Calculations on tetragonal ordered Ba0.5Sr0.5MoO3 (space group P4/mmm, #123) (biaxial ε∥ = -2.4%, (001) plane) with DFT-PBE yield an average volume per atom of 12.9 Å3/atom.
Calculations on tetragonal ordered SrZr0.5Ti0.5O3 (space group I4/m, #87) (biaxially strained by +1.5% in the (100) plane, cell otherwise fixed) with DFT-PBE yield a calculated VBM–CBM gap of 2.61 eV.
With MACE-MPA-0 (machine-learned potential), we obtain for m-Li2ZrO3 (biaxial ε∥ = +0.5%, (001) plane) an E_strained − E_unstrained of 0.353 meV atom⁻¹ and a half-trace of the in-plane stress tensor (compression negative) of 1.078 GPa.
With PET-OMat-S+D3(BJ) (machine-learned potential), we obtain for hexagonal ordered In0.5Ga0.5Se (space group P-6m2, #187) a modulus of rigidity (Hill average) of 16.19 GPa, a Hill-averaged Young's modulus of 41.10 GPa, a c11 of 78.35 GPa, a c12 of 22.80 GPa, a c13 of 10.77 GPa and a c33 of 39.92 GPa.
Calculations on trigonal MgBrI (space group P3m1, #156) with HSE06@PBE yield a calculated VBM–CBM gap of 4.18 eV.
Calculations on orthorhombic GeSiCSn (space group Pmm2, #25) (pressurized to 20 GPa) with TPSS yield a calculated VBM–CBM gap of 0.00 eV.
With PBEsol+D3, we obtain for monoclinic BaSrIn2O5 (space group Cc, #9) (uniaxial strain ε = +1% along [100]) an electron effective mass of 0.25 m_0.
Calculations on monoclinic ZrMoS4 (space group P2/m, #10) with rev-vdW-DF2 yield a shortest Mo–neighbor distance in the first coordination shell of 2.451 Å and a distance from molybdenum to the furthest atom in its first coordination sphere of 2.452 Å.
With rev-vdW-DF2, we obtain for trigonal HfZr2S6 (space group P-3m1, #164) (biaxial ε∥ = -3%, (0001) plane) an average volume per atom of 19.1 Å3/atom.
With MEAM (force field), we obtain for zinc-blende SiC an energy relative to the R3m phase of -5.41 meV atom⁻¹.
With GFN1-xTB (tight binding), we obtain for trigonal ordered Sn0.25Si1.25Ge0.5C (space group P3m1, #156) (uniaxial strain ε = +1.2% along [1-100]) an average volume per atom of 15.1 Å3/atom.
Calculations on A15 Nb3Sn (space group Pm-3n) (at 3 GPa) with DFT-PBE yield an electronic density of states near the Fermi level (within about 0.2 eV) of 1.428 states/eV per atom.
With MACE-MPA-0 (machine-learned potential), we obtain for In2S3 (space group R-3c) (remark: without LO-TO splitting) a highest-frequency Γ mode without LO–TO splitting of 311 cm⁻¹. In experiments on In2S3 (beta, I41/amd), the highest zone-centre phonon is 368 cm⁻¹ (300 K, Raman).
Calculations on ε-CoSi (biaxial ε∥ = +1%, (111) plane) with DFT-PBE yield a lattice parameter along the a axis of 4.448 Å, a calculated density of 6.568 g/cm³, a mean nearest-neighbour distance of 2.324 Å, a shortest Si–neighbor distance in the first coordination shell of 2.302 Å, a distance from silicon to the furthest atom in its first coordination sphere of 2.773 Å and a lattice strain perpendicular to the (111) planes of -0.703 %. In the lab, unstrained CoSi (B20, P213) shows a density of 6.5 g/cm³. In the lab, unstrained CoSi (cubic chiral B20 (FeSi type), P213) shows a = 4.444 Å (single crystal, 300 K, single-crystal X-ray diffraction).
Calculations on tetragonal KAg2BN2 (space group I4/mmm, #139) with WC yield a calculated VBM–CBM gap of 0.00 eV.
With PET-OMAD-S (machine-learned potential), we obtain for PtPd3Ge2Si2 (space group Pm) (at 4 GPa) an average volume per atom of 14.9 Å3/atom.
Calculations on rhombohedral Li8PbO6 (space group R-3, #148) (uniaxial strain ε = -0.8% along [0001]) with PBE0@PBE yield a calculated VBM–CBM gap of 4.83 eV.
With SevenNet-l3i5 (machine-learned potential), we obtain for FePtNi6 (space group P4/mmm) an average volume per atom of 11.4 Å3/atom.
Calculations on cubic TaB (space group Fm-3m, #225) (in the TaC lattice) with optB88-vdW yield an electronic density of states near the Fermi level (within about 0.2 eV) of 0.172 states/eV per atom and a mean Fermi velocity ⟨vF⟩ of 6.547 10⁵ m/s.
Calculations on tetragonal Ba3HfSn2O9 (space group P4/mmm, #123) with DFT-r2SCAN yield a calculated density of 7.554 g/cm³, a mean nearest-neighbour distance of 2.240 Å, a lattice parameter along the a axis of 4.151 Å, a cell length c of 12.40 Å and a Sn-site bond length averaged over the 4 nearest neighbours of 2.069 Å.
With LDA (VWN), we obtain for TaWN2 (space group P3m1) (+1.6% biaxial strain in the (0001) plane) an electronic density of states near the Fermi level (within about 0.2 eV) of 0.631 states/eV per atom.
With WC, we obtain for rock-salt MgS (space group Fm-3m, #225) (biaxial ε∥ = +2%, (001) plane) a direction-averaged hole mass mh (harmonic mean) of 0.480 m_0.
Calculations on cubic ordered InAs0.25P0.75 (space group P-43m, #215) with DFT-HSE06 yield a calculated minimum direct energy gap of 0.783 eV.
Calculations on In3Ga2P2As3 (space group R3m) (+1% biaxial strain in the (0001) plane) with DFT-r2SCAN yield an E_strained − E_unstrained of 2.102 meV atom⁻¹ and a half-trace of the in-plane stress tensor (compression negative) of 1.332 GPa.
With DFT-PBEsol, we obtain for YScAlN3 (space group Imm2) a direction-averaged hole mass mh (harmonic mean) of 0.388 m_0.
Calculations on orthorhombic Sn5ZnO6 (space group Pmm2, #25) (uniaxial strain ε = +2% along [010]) with r2SCAN+D3(BJ) yield a direction-averaged hole mass mh (harmonic mean) of 0.826 m_0, an E_strained − E_unstrained of 0.606 meV atom⁻¹ and an applied uniaxial stress (σ > 0 for tension) of 0.609 GPa.
With DFT (LDA), we obtain for trigonal In2Al2N3Sb (space group P3m1, #156) an electronic density of states near the Fermi level (within about 0.2 eV) of 0.146 states/eV per atom.
Calculations on a sheet of MnBiSbSe4 with WC yield a magnetic moment of 0.71 μ_B/atom.
With SevenNet-0 (machine-learned potential), we obtain for monoclinic TiMo2SnSe8 (space group C2/m, #12) an average volume per atom of 23.3 Å3/atom.
With PBE+D3(BJ), we obtain for t-Se (biaxial ε∥ = +0.8%, (10-10) plane) (remark: without LO-TO splitting) a highest-frequency Γ mode without LO–TO splitting of 201 cm⁻¹. Experiment gives unstrained Se (P3221) a highest zone-centre phonon of 237 cm⁻¹ (Raman-active A1 mode).
With optB88-vdW, we obtain for ScV2N2Br (space group P-6m2) an electronic density of states near the Fermi level (within about 0.2 eV) of 0.777 states/eV per atom.
With PET-MAD-S 1.6+D3(BJ) (machine-learned potential), we obtain for orthorhombic ordered CdBeS1.5Se0.5 (space group Pmm2, #25) an average volume per atom of 19.7 Å3/atom.